Within PW91, MoCo2Al (P4/mmm) (remark: doubtful) is found to have a highest spin moment of any atom of 0.177 μB.
VCo₂Li₃O₆ (C2/m, monoclinic) ([010] axis strained uniaxially by -2%) was studied in DFT (PBEsol), where its highest spin moment of any atom equals 1.508 μB, its elastic strain energy equals 3.358 meV/atom and its tension-positive uniaxial stress equals -6.334 GPa.
Within DFT (PBE), GdScO3 (Pnma) is found to have a highest spin moment of any atom of 6.776 μB.
Within DFT-LDA, SnFeCa₂O₆ (P4/mmm, tetragonal) (in the Sr₂FeSnO₆ lattice) is found to have a highest spin moment of any atom of 2.812 μB.
Within DFT (r2SCAN), MnLiP₂O₇ (P2₁, monoclinic) is found to have a highest spin moment of any atom of 3.780 μB.
Within DFT-LDA, MoVSeTe₃ (P3m1, trigonal) is found to have a highest spin moment of any atom of 0.593 μB.
Within PBEsol+U, Mn₂SeTe (P2/m, monoclinic) is found to have a highest spin moment of any atom of 4.542 μB.
CoSO4 (Cmcm) was studied in RPBE, where its highest spin moment of any atom equals 2.576 μB. In experiments on it, the ordered moment is 3.3 μB (α, for Co, 4.2 K).
Within DFT (r2SCAN), LiLa2RuO6 (P21/c) (+1.5% uniaxial strain along [010]) (remark: not the ground state) is found to have a highest spin moment of any atom of 1.580 μB. As measured, unstrained LiLa2RuO6 (P21/c) has an ordered moment of 2.2 μB (for Ru, give or take 0.2, by neutron diffraction).
LiCr2F7 (C2/c) was studied in PBE+U, where its highest spin moment of any atom equals 2.920 μB.
V₃Co₂Sr₅O₁₄ (P3̄m1, trigonal) was studied in PBE+U, where its highest spin moment of any atom equals 2.620 μB.
Within DFT-LDA, CrKCsF₆ (F4̄3m, cubic) (remark: doubtful) is found to have a highest spin moment of any atom of 1.830 μB.
Within DFT (PBEsol), Zr₂FeLiO₆ (Amm2, orthorhombic) (remark: not the ground state) is found to have a highest spin moment of any atom of 3.521 μB.
Within WC, AlRuBi₂O₆ (Fm3̄m, cubic) (remark: doubtful) is found to have a highest spin moment of any atom of 0.404 μB.
Au₄Co₁₅Sb (P4/mmm, tetragonal) was studied in DFT (PBE), where its highest spin moment of any atom equals 1.740 μB.
Within PBE+U, VFeNa₂F₇ (Ima2, orthorhombic) is found to have a highest spin moment of any atom of 3.780 μB.